Calculated properties

MnCoAl [I4mm] by HSE06 hybrid DFT (remark: doubtful) -> formation energy -0.4 eV/atom
AlB2-type vanadium diboride, -0.8% biaxial strain in the (0001) plane by DFT-LDA (remark: without LO-TO splitting) -> highest zone-center phonon 983 cm-1
nickel dioxide [I4_1/amd] by MS0 (remark: doubtful: it includes the strain energy of another functional's geometry) -> energy relative to the P-3m1 structure 258.1 meV/atom
FeCo2InN [P4/mmm] by DFT (PBEsol) -> lowest optical phonon at the zone centre (negative if imaginary) 160.7 cm⁻¹
ZrMoS2Te2 [P3m1] by PBEsol+DMFT -> calculated band gap 0.0 eV
calcium hexafluorosilicate [R-3] by HSE06 hybrid DFT (remark: doubtful: it relaxed to a cell whose proportions differ from the given one's by over 8%) -> onset of strong absorption (10 per μm) 10.99 eV, reflectance at 589 nm 1.728 %, refractive index at 589 nm 1.303, extinction coefficient at 589 nm 0.000, refractive index at 193 nm 1.339, extinction coefficient at 193 nm 0.000
Ti3Nb2C4 [C2/m] by r2SCAN meta-GGA -> density of states within about 0.2 eV of the Fermi level 0.335 states/eV per atom
Ta2W3Ti2 [R-3m] by PET-OMat-S (machine-learned potential) -> elastic constant C44 32.48 GPa, Poisson's ratio (Hill average) 0.417, longitudinal speed of sound in a polycrystal 4.057 km/s, transverse speed of sound in a polycrystal 1.533 km/s, elastic Debye temperature 202.3 K
AgCuZnSnSe4 [C2], C2 order by r2SCAN meta-GGA -> energy relative to the I-4 order -3.059 meV/atom
DyAgCu4 [F-43m] by PBEsol+SOC -> magnetic moment 0.8 μB/atom [experiment: saturation moment per atom 1.47 μB (AuBe5 type, polycrystal, 4.2 K, extrapolated to infinite field, Faraday magnetization)]
ordered W0.5Mo0.5O2 [Amm2] by TM -> hole mass (harmonic mean over directions) 0.480 m_e
RuCo6Ag3 [P3m1] by MACE-MPA-0 (machine-learned potential) -> lowest optical phonon at the zone centre (negative if imaginary) 26.87 cm⁻¹
Sc6CrIr5 [Immm], at 6 GPa by DFT (PBEsol) -> magnetic moment 0.2 μB/atom
TiSi2C3 [Cmc2_1] by HSE06 hybrid DFT -> calculated band gap 2.3 eV
scheelite-type lutetium orthovanadate by DSH -> calculated band gap 5.2 eV [experiment: LuVO4 (I41/amd): band gap 3.79 eV (normal-incidence reflectance maximum)]
Ti2InTe4 [P2/m], on the lattice of Zr2InTe4 by SG4 -> density of states within about 0.2 eV of the Fermi level 0.904 states/eV per atom